Simulation summary

When 2H-zinc selenide is calculated with PBE+D3(BJ), the volume is 22.9 Å³ per atom. Experimentally, it has a volume of 22.39 Å³/atom (diffraction). When orthorhombic tellurium (Pmma, no. 51) is calculated with revTPSS (remark: doubtful: it relaxed to a cell whose proportions differ from the given one's by over 8%), the volume is 31.9 Å³ per atom. In the lab, Te (P3121) shows a volume of 34.00 Å³/atom (diffraction). When tetragonal Sn₂Pt₂Y (I4/mmm, no. 139) is calculated with DFT (PBE), the volume is 22.9 Å³ per atom. We ran rev-vdW-DF2 on rhombohedral VSiCSn (R3m, no. 160) and found that its volume is 16.3 Å³ per atom. We ran rigid-ion Morse (force field) on tetragonal ordered Ge₀.₂₅Si₀.₇₅O₂ (P4̄m2, no. 115) and found that its volume is 17.9 Å³ per atom. We ran DFT (PBE) on LiBiO3 (R-3c) and found that its volume is 12.4 Å³ per atom. We ran SevenNet-l3i5 (machine-learned potential) on LiAlSi (P4/nmm) and found that its volume is 18.0 Å³ per atom. Experimentally, LiAlSi (F-43m) has a volume of 17.38 Å³/atom (diffraction). We ran rigid-ion Morse (force field) on orthorhombic SrSnO3 (Pnma) (at 2.5 GPa) and found that its volume is 13.1 Å³ per atom. Measurements on SrSnO3 (Pnma) at ambient pressure find a volume of 13.13 Å³/atom (diffraction). When δ2-molybdenum mononitride is calculated with DFT (PBEsol), the volume is 9.8 Å³ per atom. Measurements on MoN (P63mc) find a volume of 10.01 Å³/atom (diffraction). We ran DFT-LDA on Na2H2OSe (Pm) (at 8 GPa) and found that its volume is 11.7 Å³ per atom. We ran PET-OMat-S (machine-learned potential) on rhombohedral SnZn₂GeO₆ (R3, no. 146) ((0001) in-plane biaxial strain of -2.4%) and found that its volume is 10.8 Å³ per atom. We ran r2SCAN meta-GGA on monoclinic ZrHf₅N₆ (P2/m, no. 10) (under uniaxial strain of +1% in the [010] direction) and found that its volume is 11.6 Å³ per atom.